Simulation summary

- galena (PbS) (space group Fm-3m): DFT (r2SCAN) volume per atom 26.7 A^3/atom [measured: volume = 25.86 Å³/atom (120 K, diffraction)]
- CGe3Si3Sn (space group Cm), +0.75% uniaxial strain along [010]: DFT-PBE unit-cell edge length a 12.73 Å, lattice parameter b 3.818 Å, lattice parameter c 6.773 Å, density 4.436 g/cm3, mean nearest-neighbour (NN) spacing 2.222 Å, shortest bond length from Sn to its first coordination sphere 2.262 Å
- BaCaZr2O6 (space group P4/mmm): SevenNet-l3i5 (machine-learned potential) G_VRH 71.18 GPa, Hill-averaged Young's modulus 184.7 GPa, C11 302.6 GPa, C12 80.20 GPa, C13 73.99 GPa, C33 306.1 GPa
- chalcopyrite zinc germanium arsenide (space group I-42d), +1.5% uniaxial strain along [001], other dimensions held: DFT-PBE (remark: without LO-TO splitting) ω_max(Γ) 251 cm-1 [measured: unstrained ZnGeAs2 (I-42d): highest zone-centre phonon = 276 cm⁻¹ (room-temperature micro-Raman)]
- hcp copper (space group P6_3/mmc): DFT (r2SCAN) lowest optical phonon frequency at Γ (imaginary shown as negative) 111.4 cm-1
- LaPd2Ge2 (space group I4/mmm), at 4 GPa: PET-MAD-S 1.6 (machine-learned potential) volume per atom 18.6 A^3/atom
- ordered Zr0.5Ti0.5Ge (space group P-6m2), started as P3m1: DFT-PBE volume per atom 19.1 A^3/atom
- ordered Ge0.5Si2.5N4 (space group I-4), +1% biaxial strain in the (110) plane: DFT-PBEsol electron band mass 0.69 m_e
- AlCTi2 MAX phase, at 3 GPa: PET-OMat-S (machine-learned potential) volume per atom 13.7 A^3/atom
- CoFeMn (space group I4mm), -2% uniaxial strain along [110]: MEAM (force field) volume per atom 11.6 A^3/atom
- Cl3RbV (space group P6_3/mmc): DFT (LDA) lowest optical phonon frequency at Γ (imaginary shown as negative) 56.22 cm-1
- Ge2LaRu2 (space group I4/mmm), -1% biaxial strain in the (110) plane: MACE-MPA-0 (machine-learned potential) lowest optical phonon frequency at Γ (imaginary shown as negative) 73.79 cm-1
- cesium strontium bromide (space group Pnma), +3% biaxial strain in the (001) plane: DFT-PBE ΔE vs. the undeformed cell 4.825 meV atom⁻¹, average in-plane stress (σxx + σyy)/2 (tensile > 0) 0.628 GPa
- B2CoNi (space group Amm2), -1.5% biaxial strain in the (001) plane: BLYP N(E) within ~0.2 eV of EF 0.492 states/eV per atom, average Fermi velocity 3.538 10⁵ m/s
- LiAsNF (space group R3m): PBE+D3(BJ) theoretical band-gap energy 1.46 eV
- RuCoIr2Si8 (space group P2/m), +3% uniaxial strain along [010]: DFT-PBEsol N(E) within ~0.4 eV of EF 0.444 states/eV per atom